First-principles data

At the PET-OMAD-S (machine-learned potential) level, GaBiS₃ [R3c, No. 161] (0.5 GPa) shows an elastic stiffness constant C11 of 96.46 GPa, an elastic stiffness constant C12 of 74.20 GPa, an elastic stiffness constant C13 of 32.11 GPa, an elastic stiffness constant C33 of 86.59 GPa and an elastic stiffness constant C44 of 5.41 GPa. According to GGA-PBEsol, NiPdCoFe [Pmmm, No. 47] has a density of states within about 0.2 eV of the Fermi energy of 0.743 states/eV per atom, a spin polarisation in the vicinity of the Fermi level of -58.03 % and a largest atomic spin magnetic moment of 2.850 μB. According to LDA, W4S5Se3 [P3m1] (-1% biaxial strain in the (0001) plane) has a hole eff. mass (directional harmonic avg.) of 0.889 m_e. In experiments on VTaO5 (Pnma), the volume is 16.19 Å³/atom (diffraction). At the GGA-PBE level, VTaO₅ [Pm, No. 6] shows an average volume per atom of 13 Å^3/atom. At the GGA-PBEsol level, CrMo₂WN₄ [P3m1, No. 156] (-1.5% strain applied along the [0001] axis) shows an average volume per atom of 9 Å^3/atom. According to r2SCAN+D3(BJ), InSc₂YN₄ [P2/m, No. 10] (+1.5% shear, axes [100] and [010]) has a strain energy of 1.205 meV per atom and a shear stress of 2.077 GPa. At the GFN1-xTB (tight binding) level, fluorite-type CoSi₂ [Fm-3m, No. 225] (+2.4% biaxial strain in (001), no Poisson relaxation) (remark: without LO-TO splitting) shows a highest-frequency Γ mode without LO–TO splitting of 297 cm^-1. As measured, SiC (4H, P63mc) at ambient pressure has a band gap of 3.26 eV (below 5 K). According to GFN1-xTB (tight binding), 4H-SiC [P63mc] (at 2.5 GPa) has a computed Eg of 2.4 eV. In the lab, unstrained MgNb2O6 (Pbcn) shows an optical gap of 4.2 eV (single crystal, 15 K, optical absorption edge). According to r²SCAN, MgNb2O6 [Pbcn] (+0.75% shear strain between [100] and [010]) has a computed Eg of 4.1 eV. At the GGA-PBEsol level, AlScY₆N₈ [C2/m, No. 12] shows an average nearest-neighbor distance at the 6-coordinate Al site of 2.253 Å. At the PBE+D3(BJ) level, WMoS2Se2 [P3m1] (-3.6% biaxial strain in the (0001) plane, other dimensions held) shows a mean nearest-neighbor separation of 2.436 Å, a shortest Mo–X distance (X in the first shell) of 2.379 Å and a longest Mo–neighbour distance in the first coordination sphere of 2.504 Å. According to GGA-PBE, NiCo₃Fe₂ [Cm, No. 8] (under biaxial strain of +2.25% in the (100) plane) has an average volume per atom of 12 Å^3/atom. At the PBE+D3(BJ) level, ZrHf₃S₄Se₄ [P3m1, No. 156] (+2.4% biaxial strain in (0001), no Poisson relaxation) shows a computed Eg of 0.7 eV. At the PBE+D3(BJ) level, In₂MgN₂F₂ [F-43m, No. 216] (remark: doubtful: it includes the strain energy of another functional's geometry) shows a formation energy of -1.0 eV per atom. At the rev-vdW-DF2 level, NbPb₂AlO₆ [Amm2, No. 38] (ordered Amm2 structure with 67% unlike-atom pairs) (remark: doubtful) shows an electron band mass of 1.41 m_e. At the PBEsol+D4 level, Na₃As [P6₃/mmc, No. 194] (cell parameters taken from Na₃Sb) shows a lowest zone-center optical phonon frequency (negative if imaginary) of 50.68 cm^-1. According to PET-OMat-S (machine-learned potential), CdO [F-43m] (+0.75% biaxial strain in the (001) plane) has a lowest zone-center optical phonon frequency (negative if imaginary) of 307.1 cm^-1. At the PET-OMat-S (machine-learned potential) level, Al₃CuAg [P3m1, No. 156] shows an elastic stiffness constant C44 of 20.83 GPa. At the r²SCAN level, NbHfPb₂O₆ [P4/mmm, No. 123] shows a density of 9.439 g/cm^3, a mean nearest-neighbor separation of 2.207 Å, a lattice parameter a of 4.094 Å, a unit-cell edge length c of 8.205 Å and an average nearest-neighbor distance at the 6-coordinate Nb site of 2.037 Å. At the PBEsol+D3 level, Sn₂GeSe₆ [P-31m, No. 162] shows a hole eff. mass (directional harmonic avg.) of 0.382 m_e. In the lab, unstrained PbTiO3 (I4/m) shows a volume of 14.65 Å³/atom (293 K, diffraction). At the SevenNet-0 (machine-learned potential) level, pre-perovskite PbTiO3 [I4/m] (+2% biaxial strain in the (110) plane) shows an average volume per atom of 16 Å^3/atom. According to Stillinger-Weber (force field), Zn₇S₄Se₃ [R3m, No. 160] (under biaxial strain of +1.5% in the (0001) plane) has a strain energy of 3.914 meV per atom and a mean in-plane stress σ∥ (positive = tensile) of 1.967 GPa. At the vdW-DF-C09 level, Al₉Ta₂Ti [Fmmm, No. 69] shows a density of states within about 0.4 eV of the Fermi energy of 0.265 states/eV per atom. At the WC level, rock-salt ErAs (remark: not the ground state) shows a magnetization M of 1.4 μB/atom. According to WC, CuIrTi₂ [P4/mmm, No. 123] has a density of states within about 0.2 eV of the Fermi energy of 0.896 states/eV per atom and an average Fermi velocity of 2.137 10⁵ m/s. According to GGA-PBEsol, α-Ga₂O₃ (+3% biaxial strain in (0001), no Poisson relaxation) has a mean nearest-neighbor separation of 1.976 Å, a shortest Ga–X distance (X in the first shell) of 1.976 Å and a longest Ga–neighbour distance in the first coordination sphere of 2.118 Å. At the rev-vdW-DF2 level, PbSnCO [P3m1] shows an average volume per atom of 19 Å^3/atom. At the SCAN level, B2 AuZn [Pm-3m] (remark: without LO-TO splitting) shows a highest-frequency Γ mode without LO–TO splitting of 136 cm^-1. According to GGA-PBEsol, Ga₄In [P4/nbm, No. 125] has an average volume per atom of 20 Å^3/atom. According to GGA-PBEsol, Sn₂PbSrO₆ [P4/mmm, No. 123] (remark: doubtful: it includes the strain energy of another functional's geometry) has a formation energy of -1.8 eV per atom. According to LDA, Cu₅In₃O₄ [Pm, No. 6] has a density of states within about 0.4 eV of the Fermi energy of 0.112 states/eV per atom. According to GGA-PBE, LaBiO₃ [R3c, No. 161] has a formation energy of -2.3 eV per atom.